Calculated properties

compound; symmetry; system; functional; volume per atom [Å³ per atom]; expt.
Au2AlGaSe4; I-4; -; PET-OMAD-S (machine-learned potential); 24.0; -
Al6PSb5; Pmmm, orthorhombic; at 3 GPa; r²SCAN; 20.0; -
CsCl-type SSr; -; at 1.5 GPa; PBEsol; 22.8; SSr (Fm-3m) at ambient pressure: volume 27.27 Å³/atom (diffraction)
AsBaCdF; P4/nmm, tetragonal; -1.5% uniaxial strain along [001]; PBEsol; 22.6; -